We ran r2SCAN on Pb4Se2SnTe3 (space group R3m) and found that its theoretical band gap is 0.60 eV.
We ran HSE06 on BaMnN3 (barium manganese nitride) (space group Cmcm) and found that its theoretical band gap is 0.00 eV.
When ordered ZnSn0.5Ge0.5P2 (space group I-4) is calculated with GW (G₀W₀@HSE06), the theoretical band gap is 2.14 eV.
When ordered Mg0.25Hg0.5Zn0.25Te (space group P3m1) (+3.38% shear strain between [11-20] and [0001]) is calculated with GW (G₀W₀@r2SCAN), the theoretical band gap is 0.84 eV.
When SrCu2O2 (strontium copper oxide) (space group I41/amd) (+1% uniaxial strain along [001]) is calculated with HSE06, the theoretical band gap is 3.16 eV. Experimentally, SrCu2O2 (I41/amd) has a band gap of 3.2 eV (p-type).
When Mn5Fe intermetallic (space group Cmmm) is calculated with PBEsol+SOC, the theoretical band gap is 0.00 eV.
We ran HSE12 on HfPtS2Se2 (space group P-3m1) and found that its theoretical band gap is 1.24 eV.
When LaNiCuSi (lanthanum nickel copper silicide) (space group P63mc) (on the lattice of SrNiCuSi) is calculated with PBEsol, the theoretical band gap is 0.00 eV.
When BaCu2GeSe4 (space group I222) (+1.5% biaxial strain in the (001) plane) is calculated with HSE06, the theoretical band gap is 1.34 eV. As measured, unstrained BaCu2GeSe4 (trigonal, P31) has a band gap of 1.88 eV (single crystal).
We ran AM05 on ordered Ba2Sb0.5As0.5 (space group P4/mmm) and found that its theoretical band gap is 0.00 eV.
When Mg4CdZnO6 (space group P-3m1) (-0.8% uniaxial strain along [0001]) is calculated with M06-HF, the theoretical band gap is 11.72 eV.
When ordered Mg0.75Zn0.25O (space group Cmmm) (+2% biaxial strain in the (001) plane) is calculated with PBEsol, the theoretical band gap is 3.03 eV.
We ran HSE06+D3(BJ) on 1T-platinum(IV) selenide (space group P-3m1) (+1.5% uniaxial strain along [11-20], other dimensions held) (remark: doubtful: it relaxed to a cell whose proportions differ from the given one's by over 8%) and found that its theoretical band gap is 0.00 eV. In experiments on PtSe2 (1T, P-3m1), the band gap is 0.62 eV (film, bilayer, scanning tunneling spectroscopy).
We ran HSE06 on Sr2NiCuSb2 (strontium nickel copper antimonide) (space group P-6m2) and found that its theoretical band gap is 0.00 eV.
We ran SG4 on Cu2GeS3 (copper germanium sulphide) (space group Imm2) and found that its theoretical band gap is 0.00 eV. As measured, Cu2GeS3 (Cc) has a band gap of 1.65 eV (powder, 295 K, quantum-efficiency edge).
We ran LDA (VWN) on NbRh5 (space group Cmmm) (+1.2% biaxial strain in the (001) plane) and found that its theoretical band gap is 0.00 eV.
We ran HSE06 on Ta5Co intermetallic (space group P4/mmm) and found that its theoretical band gap is 0.00 eV.
We ran HSE03+SOC on ZrSi2-type hafnium digermanide (-1% uniaxial strain along [001]) and found that its theoretical band gap is 0.00 eV. Measurements on unstrained HfGe2 (Cmcm) find a band gap of 0 eV (a metal, no gap).
When SrSiO3 (strontium metasilicate) (space group P212121) (on the lattice of BaSiO3) is calculated with HSE06, the theoretical band gap is 6.04 eV.
We ran rev-vdW-DF2 on ordered Ge0.5Sn0.5S0.75Se0.25 (space group R3m) and found that its theoretical band gap is 0.33 eV.
When GeO8Zr3 (space group Pmmm) is calculated with r2SCAN+SOC, the theoretical band gap is 1.97 eV.
We ran mBJ on ordered IrSbSe0.75S0.25 (space group R3) and found that its theoretical band gap is 1.57 eV.
When AsGa3P2 (space group C222) is calculated with HSE06, the theoretical band gap is 2.03 eV.
We ran HSE06 on LaAlS2 (space group Pm) and found that its theoretical band gap is 0.63 eV.